{"formula": "Mn4 Ni1 Pd5", "sg": "C2/m", "xc": "r2SCAN", "electrons per atom (filled shells, Mn 3d)": 5.4, "band centre from the Fermi level (filled shells, Mn 3d) [eV]": -3.20, "electrons per atom (filled shells, Ni 3d)": 8.9, "band centre from the Fermi level (filled shells, Ni 3d) [eV]": -1.15, "electrons per atom (filled shells, Pd 4d)": 9.4, "band centre from the Fermi level (filled shells, Pd 4d) [eV]": -3.07}
{"formula": "YMgCuZn", "sg": "F-43m", "xc": "r2SCAN", "permittivity at 633 nm (ε1)": -4.8, "permittivity at 633 nm (ε2)": 6.7}
{"formula": "Al12 Fe1 Ni1", "sg": "Amm2", "xc": "r2SCAN", "formation energy [eV/atom]": -0.13}
{"formula": "Bi1 Se6 Tl3 Y2", "sg": "C2/m", "xc": "r2SCAN+rVV10", "energy above hull [meV/atom]": 2, "cohesive energy [eV/atom]": 4.11, "density [g/cm³]": 7.05, "formation energy with spin-orbit coupling [eV/atom]": -1.176}
{"formula": "Br6 Pu2 Tl1", "sg": "P-31m", "xc": "HSE06", "computed band gap [eV]": 0.65}
{"formula": "K4 Np3 O12 Sr1", "sg": "Im-3m", "xc": "r2SCAN+U", "volume [Å³/atom]": 16.1}
{"formula": "Cl6 Pb1 Tl4", "sg": "R-3c", "xc": "r2SCAN+rVV10", "field gradient Vzz (Pb) [×10²¹ V/m²]": -0.86, "field gradient's asymmetry (Pb)": 0.00, "field gradient Vzz (Cl) [×10²¹ V/m²]": 3.72, "field gradient's asymmetry (Cl)": 0.49, "quadrupole coupling size (Cl) [MHz]": 7.36, "highest NQR line (Cl) [MHz]": 3.82}
{"formula": "Nb1 Ni2 Ti2 Zn2", "sg": "R-3m", "xc": "r2SCAN", "permittivity at 633 nm (ε1)": 2.8, "permittivity at 633 nm (ε2)": 20}
{"formula": "Au4 Cu1", "sg": "I4/mmm", "xc": "r2SCAN", "unscreened plasma energy of free electrons [eV]": 8.72, "least unscreened plasma energy over polarisations [eV]": 8.37, "plasmonic quality −ε1/ε2 at 633 nm": 1.9, "sunlight absorbed by an opaque piece [%]": 21, "daylight through a 10 nm film [%]": 49, "mean interband ε2 from 800 to 2500 nm": 4.6}
{"formula": "Pd3 Sc1 Zr2", "sg": "P4/mmm", "xc": "r2SCAN", "nearest neighbours (Sc–Pd) [Å]": 2.83, "nearest neighbours (Zr–Pd) [Å]": 2.90}
{"formula": "Au2 K1 O4", "sg": "I4_1/a", "xc": "r2SCAN", "magnetic moment [μB/atom]": 0.14}
{"formula": "rock-salt CaS", "sg": "Fm-3m", "xc": "r2SCAN", "gap slope with pressure [meV/GPa]": -37.1, "computed gap slope with log volume [eV]": 2.28, "computed least direct gap slope with log volume [eV]": 1.56, "hydrostatic bulk modulus [GPa]": 61.4, "observed": "bulk modulus = 64 GPa (high-pressure equation of state)"}